## PbSi4C4Sn (Imm2, No. 44)
MACE-MPA-0 (machine-learned potential) results
remark: without LO-TO splitting
ω_max(Γ): 717 cm^-1

## wurtzite AlN (P63mc), on the lattice of GaN
DFT (PBE) results
remark: without LO-TO splitting
ω_max(Γ): 632 cm^-1
lab value: AlN (F-43m): highest zone-centre phonon = 646 cm⁻¹ (film, infrared spectroscopic ellipsometry)

## MgScAlO4 (R3m, No. 160)
PET-OMAD-S (machine-learned potential) results
remark: without LO-TO splitting
ω_max(Γ): 706 cm^-1
lab value: MgScAlO4 (alloy, R-3m): highest zone-centre phonon = 840 cm⁻¹ (polarised Raman scattering)

## MnNiF4 (Cmmm, No. 65)
PET-OMat-S (machine-learned potential) results
remark: without LO-TO splitting
ω_max(Γ): 483 cm^-1